Simulation summary

When Al<sub>3</sub>NPAs (P3m1) (uniaxial strain ε = +2% along [1-100]) is calculated with PET-OMAD-S (machine-learned potential), the lowest optical phonon frequency at Γ (imaginary shown as negative) is 48.20 cm⁻¹.

We ran GGA-PBEsol on Ge<sub>6</sub>STe<sub>5</sub> (P-3m1) and found that its lowest optical phonon frequency at Γ (imaginary shown as negative) is -105.0 cm⁻¹.

As measured, unstrained MgTa2O6 (P42/mnm) has a volume of 11.38 Å³/atom (diffraction). We ran PET-OMat-S+D3(BJ) (machine-learned potential) on MgTa<sub>2</sub>O<sub>6</sub> (P4<sub>2</sub>/mnm) ((001) biaxial strain, ε = -3%) and found that its volume per atom is 11.1 Å^3/atom.

We ran PET-MAD-S 1.6 (machine-learned potential) on LiInSSe (I2<sub>1</sub>2<sub>1</sub>2<sub>1</sub>) and found that its volume per atom is 24.5 Å^3/atom.

When Ag2SCl6 (C2/m) is calculated with HSE06 hybrid DFT (remark: without LO-TO splitting), the maximum zone-center phonon frequency (no LO-TO splitting) is 306 cm⁻¹.

We ran r2SCAN meta-GGA on CuInSnTe<sub>3</sub>Se (P1) and found that its lattice parameter along the a axis is 6.018 Å, its b-axis lattice constant is 6.049 Å, its c lattice constant is 7.385 Å, its density is 5.685 g/cm³ and its mean nearest-neighbour distance is 2.561 Å.

When Co<sub>2</sub>SnPb<sub>3</sub> (Fmm2) is calculated with PET-OMat-S (machine-learned potential), the Debye temperature from elastic wave velocities is 193.6 K.

When LiNbO3-type ZnGeO3 (R3c) (+2% uniaxial strain along [11-20], other dimensions held) is calculated with r2SCAN meta-GGA, the mean nearest-neighbour distance is 1.901 Å, the shortest Ge–X distance (X in the first shell) is 1.876 Å and the longest Ge bond length in the first coordination shell is 1.982 Å.